DFT results

beta-PbO (space group Pbcm), +1% uniaxial strain along [010] by optB88-vdW -> theoretical min. direct gap 1.953 eV [measured: unstrained PbO (P4/nmm): smallest direct gap = 2.84 eV (300 K, optical absorption)]
orthorhombic LaIrAg (space group Imma) by GGA-PBEsol -> frequency of the lowest Γ-point optical mode (negative values denote imaginary frequencies) 38.27 1/cm